Simulation summary

crystal  symmetry  case  expt.  theory  result
blue gold (AuIn₂)  -  -  density = 10.3 g/cm³  r²SCAN  mass density 9.97 g/cm^3; energy above the convex hull of competing phases -63 meV/atom; cohesive energy 3.04 eV/atom; electronic density of states at the Fermi level N(EF) 0.33 per eV per atom
Sr₃AlN₃  Cmce, No. 64  -  -  r2SCAN+rVV10  cell volume per atom 16.5 A^3/atom
MnSbF₉  P-3, No. 147  -  -  r2SCAN+rVV10  magnetic moment 0.00 μB/atom
Mg₇Si₂As₂  Fd-3m, No. 227  -  -  r2SCAN+rVV10  heat of formation -0.41 eV/atom
Ca₂NiSi₃  Fddd, No. 70  (1 1 2) face, no spin  -  r²SCAN  workfunction 3.77 eV
BaTaO₃  Pm-3m, No. 221  (2 1 0) face  -  r²SCAN  specific surface energy 1.32 J/m2
LiLaO₂  P2₁/c, No. 14  -  -  GGA-PBEsol  elastic shear modulus 52 GPa; modulus of elasticity 134 GPa
iron(II) metasilicate (FeSiO₃)  P2₁/c, No. 14  -  FeSiO3 (Pbca): volume = 10.94 Å³/atom (diffraction)  r2SCAN+U  cell volume per atom 11.0 A^3/atom
Na₂CdSiSe₄  Pmn2₁, No. 31  -  -  r²SCAN  cell volume per atom 28.2 A^3/atom
Sn₃Ta₇O₂₀  Cc, No. 9  -  -  r²SCAN  heat of formation -2.74 eV/atom
BeSiB₂N₄  Pmn2₁, No. 31  -  -  r2SCAN, without spin-orbit coupling, over all directions  average electron effective mass 0.45 m_0
CsRbBa3PtHfTa2O13  Cmcm  -  -  r2SCAN+rVV10  magnetic moment 0.00 μB/atom
Si₂BC₂P  Cmc2₁, No. 36  -  -  DD-RSH-CAM  theoretical minimum direct energy gap less the fundamental gap with the dielectric-dependent range-separated hybrid DD-RSH-CAM 0.00 eV
CsTi15AlSn4Bi4  P-6m2  -  -  r2SCAN+rVV10  weighted surface energy γ̄ (Wulff shape) 0.58 J/m2; Wulff area ratio A_{hkl}/A_total for the dominant form 71 %; particle flatness (Wulff model) 4.42; elongation of the crystal's equilibrium form 1
Zr₂Re₇N₁₄  Amm2, No. 38  -  -  r²SCAN  cell volume per atom 11.6 A^3/atom
RuZn  P4/nmm, No. 129  -  -  LDA  magnetic moment 0.00 μB/atom